With GGA-PBE, we obtain for a two-dimensional (2D) nanosheet of tin diselenide (SnSe2) (+3% biaxial strain in its plane) an electron affinity of 5.6 eV.
Calculations on Y2GeO5 (C2/c) (-1.6% biaxial strain in the (001) plane) with PET-OMAD-S (machine-learned potential) yield a volume of 14 Å³/atom. As measured, unstrained Y2GeO5 (C2/c) has a volume of 14.09 Å³/atom (300 K, diffraction).
Calculations on AuInSnO4 (Pmc21) with GGA-PBE yield an energy of formation of -1.1 eV/atom.
Calculations on YbSi (Cmcm) with PET-OMat-S (machine-learned potential) yield a volume of 21 Å³/atom.
Calculations on WZ indium phosphide with GFN1-xTB (tight binding) yield a shear modulus (Hill average) of 25.59 GPa, a Young's modulus (Hill average) of 68.18 GPa and an energy relative to the zinc blende structure of 12.57 meV/atom. When InP (F-43m) is measured, the Young's modulus is 86 GPa. When InP (zincblende, F-43m) is measured, the shear modulus is 36.5 GPa (isotropic polycrystal average).
Calculations on MnGe2 (I4/mcm) with revTPSS yield a volume of 14 Å³/atom.
With MACE-MPA-0 (machine-learned potential), we obtain for KBaFe4As4 (C2/m) (+1.5% biaxial strain in the (100) plane) an energy relative to the unstrained cell of 2.412 meV/atom and a mean in-plane stress, positive in tension of 1.280 GPa.
With PET-OMat-S+D3(BJ) (machine-learned potential), we obtain for MgSnO2 (P4mm) a volume of 17 Å³/atom.